Simulation summary

## CSi3 [P-6m2], under biaxial strain of +0.75% in the (0001) plane
r2SCAN results
cell volume per atom: 15 Å^3/atom

## epsilon-indium sulfide
LDA results
cell volume per atom: 21 Å^3/atom
experiment: volume 21.83 Å³/atom (diffraction)